First-principles data

1. B2 RuGa in Pm$\bar{3}$m, #221: PET-OMAD-S (machine-learned potential) longitudinal speed of sound in a polycrystal 5.537 km/s, transverse speed of sound in a polycrystal 2.903 km/s, elastic Debye temperature 407.6 K
2. FeCoMn2 in Fm-3m: PET-OMat-S (machine-learned potential) longitudinal speed of sound in a polycrystal 5.767 km/s, transverse speed of sound in a polycrystal 3.410 km/s, elastic Debye temperature 501.9 K
3. cubic perovskite CsCaBr3 in Pm-3m: CHGNet 0.3.0 (machine-learned potential) longitudinal speed of sound in a polycrystal 2.671 km/s, transverse speed of sound in a polycrystal 1.266 km/s, elastic Debye temperature 125.5 K
4. L12 AuAg$_3$: EAM (force field) longitudinal speed of sound in a polycrystal 3.512 km/s, transverse speed of sound in a polycrystal 1.633 km/s, elastic Debye temperature 213.8 K
5. rock-salt InN, on the lattice of ScN: CHGNet 0.3.0 (machine-learned potential) longitudinal speed of sound in a polycrystal 6.680 km/s, transverse speed of sound in a polycrystal 2.592 km/s, elastic Debye temperature 386.9 K [experiment: unstrained InN (P63mc): Debye temperature 660 K (calorimetric, fit over narrow temperature range, heat capacity Debye fit)]
6. antiperovskite Ca3PbO in Pm-3m: MACE-MPA-0 (machine-learned potential) longitudinal speed of sound in a polycrystal 4.706 km/s, transverse speed of sound in a polycrystal 2.881 km/s, elastic Debye temperature 330.1 K
7. rock-salt PbSe in Fm$\bar{3}$m, #225: PET-OMat-S (machine-learned potential) longitudinal speed of sound in a polycrystal 3.027 km/s, transverse speed of sound in a polycrystal 1.686 km/s, elastic Debye temperature 179.8 K [experiment: longitudinal speed of sound 3200 m/s (300 K, ultrasonic pulse-echo), transverse speed of sound 1750 m/s (300 K, ultrasonic pulse-echo), Debye temperature 141 K (rock-salt)]
8. TiZn$_3$ in Pm$\bar{3}$m, #221, on the lattice of VZn3: MACE-MPA-0 (machine-learned potential) longitudinal speed of sound in a polycrystal 5.923 km/s, transverse speed of sound in a polycrystal 3.130 km/s, elastic Debye temperature 431.7 K
9. face-centered cubic Rh: GFN1-xTB (tight binding) longitudinal speed of sound in a polycrystal 5.037 km/s, transverse speed of sound in a polycrystal 2.646 km/s, elastic Debye temperature 363.4 K [experiment: longitudinal speed of sound 6.194 km/s (298 K), transverse speed of sound 3.64 km/s (polycrystal), Debye temperature 480 K (fcc)]
10. Ti$_2$Sn$_3$O$_{10}$ in P4$_2$/mnm, #136: DFT (PBE) longitudinal speed of sound in a polycrystal 7.357 km/s, transverse speed of sound in a polycrystal 4.027 km/s, elastic Debye temperature 587.0 K
11. Ca3GeN in Pm-3m: SevenNet-0 (machine-learned potential) longitudinal speed of sound in a polycrystal 5.892 km/s, transverse speed of sound in a polycrystal 3.545 km/s, elastic Debye temperature 413.1 K
12. vacancy-ordered double perovskite Rb2ZrCl6 in Fm-3m: SevenNet-0 (machine-learned potential) longitudinal speed of sound in a polycrystal 2.140 km/s, transverse speed of sound in a polycrystal 1.072 km/s, elastic Debye temperature 113.2 K
13. GaAlB$_2$N$_4$ in Cm, #8: DFT (PBEsol) longitudinal speed of sound in a polycrystal 10.46 km/s, transverse speed of sound in a polycrystal 6.129 km/s, elastic Debye temperature 1001 K
14. rock-salt SnSe in Fm-3m: WC longitudinal speed of sound in a polycrystal 3.955 km/s, transverse speed of sound in a polycrystal 2.250 km/s, elastic Debye temperature 250.1 K [experiment: SnSe (Pnma): transverse speed of sound 1250 m/s (ultrasonic pulse echo); SnSe (orthorhombic Pnma): Debye temperature 206 K (single crystal, calorimetric, heat capacity); SnSe (α, Pnma): longitudinal speed of sound 2717 m/s]
15. Hf$_5$SiN$_8$ in F$\bar{4}$3m, #216: SevenNet-0+D3(BJ) (machine-learned potential) longitudinal speed of sound in a polycrystal 5.931 km/s, transverse speed of sound in a polycrystal 3.046 km/s, elastic Debye temperature 441.3 K
16. PbNbO$_3$ in Pm$\bar{3}$m, #221: PET-OMAD-S (machine-learned potential) longitudinal speed of sound in a polycrystal 5.381 km/s, transverse speed of sound in a polycrystal 2.558 km/s, elastic Debye temperature 362.1 K
17. pyrite-type HAlO$_2$: PET-OMat-S+D3(BJ) (machine-learned potential) longitudinal speed of sound in a polycrystal 10.58 km/s, transverse speed of sound in a polycrystal 6.313 km/s, elastic Debye temperature 1097 K [experiment: HAlO2 (Pmn21): longitudinal speed of sound 10.04 km/s (single crystal, 295 K, Brillouin scattering), transverse speed of sound 6.41 km/s (single crystal, 295 K, Brillouin scattering)]
18. Ga$_3$Al$_2$P$_2$Sb$_3$ in Imm2, #44: PBE+D3 longitudinal speed of sound in a polycrystal 4.911 km/s, transverse speed of sound in a polycrystal 2.864 km/s, elastic Debye temperature 320.2 K
19. HgTe in F-43m: r2SCAN meta-GGA longitudinal speed of sound in a polycrystal 2.757 km/s, transverse speed of sound in a polycrystal 1.336 km/s, elastic Debye temperature 135.9 K [experiment: longitudinal speed of sound 2.76 km/s (298 K), Debye temperature 147.5 K (calorimetric, limit T to 0 K)]
20. cubic CsPbF$_3$ in Pm$\bar{3}$m, #221: MACE-MPA-0 (machine-learned potential) longitudinal speed of sound in a polycrystal 3.302 km/s, transverse speed of sound in a polycrystal 1.743 km/s, elastic Debye temperature 202.1 K
21. zinc-blende GaN in F$\bar{4}$3m, #216: DFT (PBEsol) longitudinal speed of sound in a polycrystal 7.328 km/s, transverse speed of sound in a polycrystal 4.154 km/s, elastic Debye temperature 611.4 K [experiment: GaN (P63mc): transverse speed of sound 4.44 km/s (from the single-crystal elastic constants); GaN (wurtzite, P63mc): longitudinal speed of sound 8 km/s, Debye temperature 600 K]
22. zinc-blende CuBr: PET-OMat-S (machine-learned potential) longitudinal speed of sound in a polycrystal 3.460 km/s, transverse speed of sound in a polycrystal 1.556 km/s, elastic Debye temperature 183.3 K [experiment: longitudinal speed of sound 3.33 km/s (single crystal, low temperature, resonant Brillouin scattering), Debye temperature 207 K (300 K)]
23. BaHf2O6Sr in Fm-3m, cubic: MACE-MPA-0+D3(BJ) (machine-learned potential) longitudinal speed of sound in a polycrystal 6.218 km/s, transverse speed of sound in a polycrystal 3.605 km/s, elastic Debye temperature 490.6 K
24. antifluorite Mg2Sn in Fm-3m: PET-OMAD-S (machine-learned potential) longitudinal speed of sound in a polycrystal 4.450 km/s, transverse speed of sound in a polycrystal 2.441 km/s, elastic Debye temperature 275.3 K [experiment: Debye temperature 340 K (from elastic constants, from measured elastic constants)]